Simulation summary

La₂RhZn in P4/mmm, #123
functional: PBE
volume: 24.9 Å³/atom

La3Ti2N3O4 in I-4m2
functional: PBEsol
lattice constant a: 3.904 Å
lattice constant c: 20.53 Å
density: 6.563 g/cm³
mean distance to the nearest neighbour: 2.132 Å
shortest distance from N to its first shell of neighbours: 1.917 Å
longest distance from N to its first shell of neighbours: 1.956 Å

CrCuSeTe in P3m1, #156, under uniaxial strain of +1.6% in the [0001] direction
functional: MACE-MPA-0 (machine-learned potential)
energy relative to the unstrained cell: 0.663 meV/atom
uniaxial stress, positive in tension: 0.653 GPa

Cr₃Mn₃Zn₂C₂ in P4̄m2, #115
functional: PBEsol
density of states within about 0.2 eV of the Fermi level: 0.902 states/eV per atom
spin polarisation near the Fermi level: 20.72 %
largest spin moment on one atom: 2.354 μB

MgInAlO₄ in Imma, #74
functional: MACE-MPA-0 (machine-learned potential)
shear modulus (Hill average): 76.07 GPa
Young's modulus (Hill average): 196.5 GPa
Poisson's ratio (Hill average): 0.292
longitudinal speed of sound in a polycrystal: 7.380 km/s
transverse speed of sound in a polycrystal: 4.001 km/s
elastic Debye temperature: 589.1 K

Ba2PbTiO6 in Fm-3m
functional: PBEsol
lowest optical phonon at the zone centre (negative if imaginary): -27.46 cm⁻¹

ordered CdSe₀.₂₅Te₀.₇₅ in Pmm2, #25
functional: LDA
bulk modulus: 48 GPa

BaCaTi2O6 in Fm-3m, +2% biaxial strain in the (110) plane
functional: PET-OMAD-S (machine-learned potential)
volume: 12.3 Å³/atom

SnMoS₄ in Cm, #8, uniaxial strain ∥ [010]: +1.6%, transverse dimensions constant
functional: PBE+D3(BJ)
mean distance to the nearest neighbour: 2.442 Å
shortest distance from Mo to its first shell of neighbours: 2.367 Å
longest distance from Mo to its first shell of neighbours: 2.461 Å

GeZrO₃ in Amm2, #38
functional: PBE
hole mass (harmonic mean over directions): 0.861 m_e

Co3O4 in Fd-3m, +2.4% biaxial strain in the (111) plane
functional: PBEsol
volume: 9.3 Å³/atom
experiment: unstrained Co3O4 (Fd-3m): volume 9.37 Å³/atom (diffraction)

Mg₃Ag₁₃ in P4mm, #99, under biaxial strain of -1% in the (001) plane
functional: EAM (force field)
volume: 17.8 Å³/atom